Compound & Space group & System & Functional & Remark & Result & lab value \\
\hline
Sr$_2$ZrRuO$_6$ (strontium zirconium ruthenium oxide) & I4/m & under biaxial strain of +2.4% in the (001) plane & DFT-r2SCAN & - & strain normal to the (001) plane -1.416 % & - \\
Fe-Pt-Ni compound Fe$_3$PtNi$_3$ & R3m & - & DFT-PBE & - & lattice constant a 2.604 Å; lattice constant c 43.77 Å; density 10.44 g/cm³; mean distance to the nearest neighbour 2.502 Å; shortest distance from Ni to its first shell of neighbours 2.476 Å; longest distance from Ni to its first shell of neighbours 2.717 Å & - \\
Lu$_2$CdS$_4$ (lutetium cadmium sulfide) & Fd$\bar{3}$m & - & MACE-MPA-0 (machine-learned potential) & - & volume 24.7 Å³/atom & volume 23.41 Å³/atom (diffraction) \\
LaYTe$_6$ (lanthanum yttrium telluride) & Amm2 & under biaxial strain of +1% in the (001) plane & DFT-PBEsol & - & computed band gap 0.00 eV & - \\
fluorite-type cobalt disilicide & Fm$\bar{3}$m & - & GFN1-xTB (tight binding) & - & volume 13.7 Å³/atom & volume 12.87 Å³/atom (diffraction) \\
ordered Mg$_{0.5}$Zn$_{0.5}$O & P3m1 & 33% unlike-species pairs, P3m1 ordering & revPBE & doubtful: it includes the strain energy of another functional's geometry & formation energy -1.88 eV/atom & - \\
Ta$_3$Si$_3$C$_5$ & Cm & under biaxial strain of +2% in the (001) plane & DFT-PBEsol & - & density of states within about 0.4 eV of the Fermi level 0.214 states/eV per atom; energy relative to the unstrained cell 13.92 meV/atom; mean in-plane stress, positive in tension 10.13 GPa & - \\
ordered Mg$_{0.5}$Cd$_{0.25}$Zn$_{0.25}$Se & P3m1 & - & DFT-r2SCAN & - & hole mass (harmonic mean over directions) 0.474 m_e & - \\
Ba$_2$ZrNbO$_6$ (barium zirconium niobium oxide) & P4/mmm & - & DFT-PBE & - & formation energy -3.05 eV/atom & - \\
HfSSe & R3m & +1.2% strain applied along the [1$\bar{1}$00] axis & r2SCAN+D3(BJ) & - & computed smallest direct gap 1.273 eV & - \\
O3-sodium cobalt oxide & - & +2% strain applied along the [1$\bar{1}$00] axis & DFT-PBEsol & - & lattice constant c 15.30 Å; density 5.049 g/cm³; mean distance to the nearest neighbour 2.024 Å; shortest distance from Co to its first shell of neighbours 1.926 Å; longest distance from Co to its first shell of neighbours 1.945 Å; mean transverse strain -0.489 % & unstrained NaCoO2 (O3-type layered, R-3m): a = 2.886, c = 15.587 Å (300 K, hexagonal setting, synchrotron powder XRD) \\
ordered In$_{0.5}$Ga$_{0.5}$Se$_{0.75}$Te$_{0.125}$S$_{0.125}$ & Amm2 & +2% strain applied along the [010] axis & DFT-PBE & - & volume 27.4 Å³/atom & - \\
cubic ReO3 & Pm-3m & - & DFT-PBE & - & lattice constant a 3.775 Å; density 7.228 g/cm³; mean distance to the nearest neighbour 1.888 Å & a = 3.75 Å (cubic), density 7.43 g/cm³ \\
KLaZrTiO6 & I-4 & +3% biaxial strain in the (001) plane & DFT-PBEsol & - & energy relative to the unstrained cell 20.17 meV/atom; mean in-plane stress, positive in tension 8.420 GPa & - \\
ordered Ba$_{0.5}$Sr$_{0.5}$ZrO$_3$ & P4/mmm & - & DFT-PBEsol & - & volume 14.4 Å³/atom & - \\
Sr$_3$CdMn$_4$O$_8$ (strontium cadmium manganese oxide) & Pmmm & - & DFT-r2SCAN & - & net magnetic moment 1.02 μB/atom & - \\
ordered Sn$_{0.75}$Ge$_{0.25}$Te & R3m & uniaxially strained by -3.6% along [11$\bar{2}$0], zero transverse strain & DFT-PBEsol & - & energy relative to the unstrained cell 10.74 meV/atom; uniaxial stress, positive in tension -3.203 GPa & - \\
Cs2LiSbCl6 & P4/mmm & P4/mmm order with 67% unlike pairs & DFT-PBEsol & - & density 3.523 g/cm³; mean distance to the nearest neighbour 2.824 Å & - \\
LuPdGe (lutetium palladium germanide) & P6$_3$mc & - & PW91 & - & computed band gap 0.00 eV & - \\
wurtzite beryllium selenide & - & under biaxial strain of +1.5% in the (0001) plane & DFT-PBEsol & without LO-TO splitting & highest zone-center phonon frequency 553 cm-1 & BeSe (F-43m): highest zone-centre phonon 501 cm⁻¹ (film, Raman scattering) \\
ordered WSe$_{0.25}$Te$_{1.75}$ & Pm & under biaxial strain of +3% in the (001) plane & PBE+D3(BJ) & - & volume 24.8 Å³/atom & - \\
B$_2$AsSb & R3m & - & GLLB-SC & - & mean electron effective mass 0.30 m_e & - \\
HfVSe$_4$ (hafnium vanadium selenide) & - & 2D sheet & DFT (LDA) & - & density of states within about 0.2 eV of the Fermi level 0.504 states/eV per atom; spin polarisation near the Fermi level 74.72 %; largest spin moment on one atom 1.206 μB & - \\
cesium iodide (CsI) & Pm$\bar{3}$m & same cell size and shape as CsBr & DFT-HSE06 & - & computed band gap 4.96 eV & unstrained CsI (Pm-3m): band gap 6.2 eV \\
SnGeSb4Te8 & - & sheet, +1.6% uniaxial strain in its plane, at right angles to a shortest lattice vector, other dimensions held & PBE+D3(BJ) & doubtful & electron affinity 4.79 eV & - \\
wurtzite InN & P63mc & +0.5% biaxial strain in the (0001) plane & GFN1-xTB (tight binding) & - & volume 17.5 Å³/atom & unstrained InN (P63mc): volume 15.39 Å³/atom (diffraction) \\
D019 Ti$_3$Sn & P6$_3$/mmc & applied [11$\bar{2}$0]–[0001] shear of +4.5% & DFT-PBEsol & - & density of states within about 0.2 eV of the Fermi level 1.031 states/eV per atom; energy relative to the unstrained cell 2.571 meV/atom; shear stress 1.159 GPa & - \\
HfCoB$_2$ (hafnium cobalt boride) & I$\bar{4}$m2 & - & DFT-PBEsol & - & volume 10.2 Å³/atom & - \\
Ba$_2$Ag$_2$CS & P$\bar{6}$m2 & - & DFT-PBE & doubtful & density of states within about 0.2 eV of the Fermi level 0.114 states/eV per atom & - \\
Sc$_2$GaN$_3$ (scandium gallium nitride) & Immm & at 5 gigapascals & DFT-r2SCAN & - & volume 10.6 Å³/atom & - \\
SnSi7C8 & Cm & - & DFT-PBE & - & volume 11.2 Å³/atom & - \\
Hf2ZrSiO8 & C222 & - & DFT-r2SCAN & - & density 6.689 g/cm³; mean distance to the nearest neighbour 1.911 Å; lattice constant a 5.451 Å; lattice constant b 10.03 Å; lattice constant c 5.488 Å; mean distance from the Si site to its 6 nearest neighbours 1.830 Å & - \\